First-principles data

Ag1 Cu2 Ni1 (space group No. 164) by DFT (PBEsol) (remark: doubtful) → net moment 0.04 μB/atom
Bi2As4SeTe8 (space group Cm) by PBE+D3(BJ) → volume 28.7 Å³/atom
Sc2Ni2Sn (space group P4/mbm), -0.75% uniaxial strain along [001] by PET-OMAD-S (machine-learned potential) → energy relative to the unstrained cell 0.206 meV/atom, uniaxial stress, positive in tension -0.546 GPa
TiO2 (titanium dioxide) (space group No. 154) by PW91 → volume 19.4 Å³/atom; vs measured: TiO2 (P42/mnm): volume 10.40 Å³/atom (diffraction)